crystal; symmetry; system; theory; remark; result; experimental value
silver aluminium diselenide; Pna2₁; on the lattice of AgAlS2; r2SCAN; doubtful: a control may not isolate what it is meant to, or may not be quite as described; hole conductivity effective mass (directional harmonic mean) 1.173 m₀; -
Ga₂Cr₂SeS₅; Cm; no spin; HSEsol; -; calculated electronic band gap 0.0 eV; -
Cr₂LaSi₂; I4/mmm; +1.6% uniaxial strain along [110], other dimensions held; PBEsol+DMFT; -; calculated electronic band gap 0.0 eV; -
Mo₅V₂; C2/m; -; r2SCAN; -; atomic volume 15 Å3/atom; -
WNb₅Si₄; P4/mmm; -; r2SCAN; -; calculated electronic band gap 0.0 eV; -
IrNaS₂; P3̄m1; -; vdW-DF-cx; -; formation energy from the elements -0.8 eV/atom; -
SnGe₂SiO₈; Cmmm; -1.6% uniaxial strain along [010]; r2SCAN; -; effective mass of electrons 0.28 m₀; -
CISb; Pmmn; -; LDA; -; hole conductivity effective mass (directional harmonic mean) 1.198 m₀; -
Ga₂Ba₃O₆; I4/mmm; -; WC; -; effective mass of electrons 0.31 m₀; -
AlZn₃La; I4mm; -; PET-OMat-S (machine-learned potential); -; "GH 34.44 GPa; aggregate Young's modulus Y (VRH) 88.19 GPa; C11 119.7 GPa; C12 27.94 GPa; C13 54.00 GPa; C33 90.60 GPa"; -
InIr₄Ca₂Ge₃; P4̄m2; -2.4% uniaxial strain along [001]; r2SCAN; -; "average DOS within approximately ±0.2 eV of the Fermi level 0.411 states/eV per atom; E(ε) − E(0) 3.145 meV/atom; axial stress under uniaxial loading (tensile positive) -2.554 GPa"; -
TiZrSc₆; Pmm2; -; PBEsol+DMFT; -; "max. long-lived d moment (PM state) 0.645 μB; highest instantaneous on-site magnetic moment of the d electrons 1.805 μB; ratio of the quasiparticle effective mass to the band mass 1.126"; -
SnHf₄S₃Se₇; P3m1; -; BEEF-vdW; doubtful: the gap is so narrow that the bands may be inverted; hole conductivity effective mass (directional harmonic mean) 0.273 m₀; -
Sn₆TeSe; Pmm2; +1.6% biaxial strain in the (010) plane; LDA; -; mean in-plane stress σ∥ (positive = tensile) 2.134 GPa; -
Ag₂SiTe₃; Cm; -; r2SCAN; -; average DOS within approximately ±0.4 eV of the Fermi level 0.358 states/eV per atom; -
strontium metaplumbate; Pm3̄m; -; PBEsol; -; "average DOS within approximately ±0.2 eV of the Fermi level 0.248 states/eV per atom; GH 62.23 GPa; aggregate Young's modulus Y (VRH) 159.3 GPa; C11 245.0 GPa; C12 58.43 GPa; C44 47.20 GPa"; -
beta-Pt₃Nb; -; at 10 GPa; SG4; -; average DOS within approximately ±0.4 eV of the Fermi level 0.504 states/eV per atom; -
Sc₅RbTe₈; C2/m; +2% uniaxial strain along [100], other dimensions held; r2SCAN; -; "E(ε) − E(0) 2.039 meV/atom; axial stress under uniaxial loading (tensile positive) 1.068 GPa"; -
TlI-type stannous sulfide; -; +1.6% uniaxial strain along [010], other dimensions held; HSEsol; -; "strong-absorption edge at α = 10 × 10⁴ cm⁻¹ 1.620 eV; 589 nm reflectivity 47.10 %; n(589 nm) 4.965; imaginary part of the refractive index at 589 nm 1.399; n(193 nm) 1.349; imaginary part of the refractive index at 193 nm 2.150"; unstrained SnS (orthorhombic): refractive index = 3.6 (single crystal, infrared, extrapolated to zero wavelength, excluding lattice and free-carrier parts, infrared reflection)
Rh₂Cu₂WTa; Imm2; -; r2SCAN+SOC; -; formation energy from the elements 0.0 eV/atom; -
Ni₄Pt₄Fe₅; I4/m; -; MACE-MPA-0 (machine-learned potential); -; "GH 78.29 GPa; aggregate Young's modulus Y (VRH) 206.7 GPa; C11 259.9 GPa; C12 136.6 GPa; C13 168.6 GPa; C33 262.6 GPa"; -
Co₂Nb; P6₃/mmc; -0.8% biaxial strain in the (0001) plane; PBEsol; -; atomic volume 12 Å3/atom; unstrained Co2Nb (Fd-3m): volume = 12.95 Å³/atom (diffraction)
Re₃TaTi; Fmm2; -; MACE-MPA-0 (machine-learned potential); -; "GH 93.44 GPa; aggregate Young's modulus Y (VRH) 253.8 GPa; νH 0.358; vL (polycrystal) 5.031 km s⁻¹; shear sound speed (polycrystalline) 2.364 km s⁻¹; θD from elastic constants 316.8 K"; -
LuLaS₃; Pnma; -; MACE-MPA-0+D3(BJ) (machine-learned potential); -; atomic volume 23 Å3/atom; -